DFT results

Formula, Space group, System, Theory, Volume [Å³/atom], expt.
BaCu₂O₂, "I4₁/amd, #141", +2% strain applied along the [100] axis, PBEsol, 16, unstrained BaCu2O2 (I41/amd): volume = 16.48 Å³/atom (diffraction)
Ni₅Si, "Cmmm, #65", +1.6% isotropic strain within the (001) plane, PBEsol, 11, -
TlGaCl6, C2, -, rev-vdW-DF2, 26, -
LiRhSe₂, "P3̄m1, #164", at p = 16 GPa, PBEsol, 15, -
PdSiW, "Pnma, #62", -, PBEsol, 14, -
monoclinic O₂Zr, "P2₁/c, #14", -, rigid-ion Morse (force field), 12, volume = 11.70 Å³/atom (diffraction)
CSiZr₂, "P6₃/mmc, #194", -, BEEF-vdW, 16, -
Fe₅Si, "P3̄m1, #164", +1% isotropic strain within the (0001) plane, PET-OMat-S (machine-learned potential), 11, -